formula	symmetry	system	functional	remark	result	experimental value
Mn3(PO4)2	P21/c	-	r²SCAN+U	the magnetic order is undecided	net magnetization 0.38 μB/atom	-
AlMg24Ca7O32	Fmmm, #69	-	r²SCAN0	-	calculated band gap Eg 0.00 eV	-
V7In8CoO32	Fmm2, #42	-	r²SCAN	-	K0 87 GPa	-
L10-ordered AuFe	-	-	r²SCAN	-	K0 159 GPa	-
NbTaLi2O6	R3, #146	point defect Ni_i	the study of a defect in HSE06 (with r²SCAN's lattice and size correction)	-	HSE06 donor ionization energy 0.68 eV; HSE06 depth of the defect's deepest level from the nearer band edge 1.47 eV	-
BaZnO2	P3121	-	r²SCAN	-	clamped-ion dielectric constant ε∞ for polaron modeling 3.87; static dielectric constant ε0 in the Fröhlich polaron model 13.6; mean longitudinal optical phonon energy ħω_LO 51 meV	-
InTlLa2	P4/mmm, #123	-	r²SCAN	-	ρ_calc 7.93 g cm⁻³; energy above the lowest-energy combination of other phases 10 meV per atom; crystal binding energy relative to isolated atoms 3.68 eV per atom; N(EF) 0.59 per eV per atom	-
HgSrGe	P6_3mc, #186	-	r²SCAN	-	ρ_calc 7.38 g cm⁻³; energy above the lowest-energy combination of other phases -26 meV per atom; crystal binding energy relative to isolated atoms 2.64 eV per atom; N(EF) 0.08 per eV per atom	-
Y4O4S3	Amm2, #38	-	r²SCAN	-	K0 102 GPa	-
Pt9HfHo2	P4/mmm, #123	-	r²SCAN	-	shear modulus G 90 GPa; Young's modulus 237 GPa	-
Mg2CdS3	Fdd2	-	r²SCAN	-	ρ_calc 3.03 g cm⁻³; energy above the lowest-energy combination of other phases 21 meV per atom; crystal binding energy relative to isolated atoms 3.59 eV per atom	-
InCdAgS3	Cm, #8	-	HSE	-	calculated band gap Eg 1.25 eV	-
Al2MnHg4Te8	I-4m2, #119	-	r²SCAN+rVV10	-	mean atomic volume 32.7 Å^3/atom	-
CdHg2TeS2	Cmc2_1, #36	-	r²SCAN+rVV10	-	flatness of the crystal's equilibrium form 1.08; dominant facet family's share of the equilibrium crystal shape (ECS) area 26 %; weighted surface energy of the Wulff shape 0.35 J/m²; energy of formation for a particle 5 nanometres in size -0.250 eV per atom	-
Ti3GaC2	P63/mmc	-	r²SCAN	-	area fraction of {0001} facets in the Wulff shape 20.6 %	-
PbPd6Hf	P4/mmm, #123	(112) facet	RPBE	-	RPBE adsorption energy of H -0.49 eV; RPBE adsorption energy of S -1.61 eV; RPBE adsorption energy difference E_ads(H) − E_ads(S) 1.12 eV	-
HgMg3Te4	P-43m, #215	-	r²SCAN+rVV10	no self-trapped carrier was found	self-trapping energy of the hole polaron 0.00 eV	-
TaCuO3	C2/m, #12	-	an optimally tuned hybrid with spin-orbit coupling	-	calculated band gap Eg 3.84 eV	TaCuO3 (R-3c): band gap 2.23 eV (powder, diffuse reflectance)
Al3BC3	P6_3cm, #185	-	r²SCAN	-	ρ_calc 2.67 g cm⁻³; energy above the lowest-energy combination of other phases -35 meV per atom; crystal binding energy relative to isolated atoms 5.91 eV per atom	Al3BC3 (phase not stated): density 2.58 g/cm³ (ceramic)
Al4Ag4Y3	Immm, #71	(121) facet	r²SCAN	-	surface formation energy 1.11 J/m²	-
ScMg6LiO8	Fm-3m, #225	-	r²SCAN	-	calculated band gap Eg 5.81 eV	-
AlIn3N4	Cm, #8	-	a search for surface states (r²SCAN)	may differ on a face or cut of like energy	calculated energy depth to which empty surface states extend into the bandgap 0.00 eV; calculated intrusion of filled surface bands into the bulk gap 0.26 eV; calculated portion of the bandgap spanned by surface states 0.26 eV	-
ZnCdHg2S4	I-42m, #121	-	r²SCAN+rVV10	-	calculated band gap Eg 0.75 eV	-
In2Cd2O5	Ima2, #46	-	r²SCAN	-	shear modulus G 35 GPa; Young's modulus 98 GPa	-
AuY5Se4	I4/m, #87	-	r²SCAN	-	mean atomic volume 24.5 Å^3/atom	-
NbTiSbO6	P-1, #2	(001) facet	r²SCAN	-	IP 6.16 eV	-
RuAlO4	I4_1md, #109	-	r²SCAN	-	mean atomic volume 9.8 Å^3/atom	-
Mg2Li2Si4O11	P-1, #2	-	r²SCAN	-	shear modulus G 48 GPa; Young's modulus 121 GPa	-
PbCaO2	Pmmn, #59	-	HSE	-	calculated band gap Eg 1.51 eV	-
Ti2ON	P4/mmm, #123	-	r²SCAN	-	mean atomic volume 9.6 Å^3/atom	-
Ag2ZnSnTe4	I-4	-	derived from HSE06, and from the study of doping limits (r²SCAN+rVV10, against HSE06's band edges)	-	energy difference between the n-type and p-type doping limits 0.63 eV	-
SnZr9O20	C2/m, #12	-	the study of doping limits (r²SCAN, against HSE06's band edges)	-	p-type doping limit above the VBM 1.15 eV	-